1. alpha-AgF2 [Pbca]: rev-vdW-DF2 cell volume per atom 14.2 Å³ per atom [measured: volume 13.59 Å³/atom (diffraction)]
2. Cs2PbSnBrCl5 [I4mm, #107]: DFT (PBEsol) cell volume per atom 35.3 Å³ per atom
3. Hf3P2 [Pnma, #62]: PET-OMat-S (machine-learned potential) cell volume per atom 18.0 Å³ per atom [measured: volume 17.84 Å³/atom (293 K, diffraction)]
4. lonsdaleite (C) [P63/mmc]: DFT (PBE) cell volume per atom 5.7 Å³ per atom [measured: volume 5.56 Å³/atom (diffraction)]
5. ordered Ga0.2Al0.8As [R3m, #160]: DFT (PBE) cell volume per atom 23.6 Å³ per atom
6. SiSn [Cm]: r2SCAN meta-GGA cell volume per atom 26.9 Å³ per atom
7. ordered Ga0.4Al0.6As [Cm, #8]: DFT (PBEsol) (remark: doubtful: it relaxed to a cell whose proportions differ from the given one's by over 8%) cell volume per atom 22.8 Å³ per atom
8. rhombohedral bismuth ferrite [R3c, #161]: DFT (PBE) (remark: not the ground state) cell volume per atom 12.4 Å³ per atom [measured: volume 12.48 Å³/atom (diffraction)]